crystal	symmetry	system	method	volume [A^3/atom]	measured
α-quartz SiO2	P3121	-	non-SCC DFTB (tight binding)	12	volume 12.55 Å³/atom (diffraction)
monoclinic Ga2AlN2Sb	Cm	-	HSE06 hybrid DFT	15	-
SnGeSi4	P3m1	-	r2SCAN meta-GGA	23	-
tetragonal HfZrGe2O8	I-4m2	-	PET-OMat-S (machine-learned potential)	12	-
hexagonal Sb2Te	-	-	r2SCAN+D3(BJ)	32	-
trigonal W3MoS2Se6	P3m1	biaxially strained by +0.75% in the (0001) plane	optPBE-vdW	21	-
orthorhombic TiRh	Cmcm	-	HSE06 hybrid DFT	15	TiRh (P4/mmm): volume 14.95 Å³/atom (diffraction)
trigonal BaLaNi2As2	P-3m1	-	DFT (PBEsol)	21	-
cubic distrontium silicide	-	-	CHGNet 0.3.0 (machine-learned potential)	37	Sr2Si (Pnma): volume 33.35 Å³/atom (diffraction)
orthorhombic Ga3AlPAs3	Amm2	biaxially strained by +0.75% in the (001) plane	MS-B86bl	23	-
orthorhombic ZrPtSi	Pnma	-	r2SCAN meta-GGA	16	volume 16.17 Å³/atom (295 K, diffraction)
trigonal CsLi5Bi2	P3m1	-	r2SCAN meta-GGA	29	-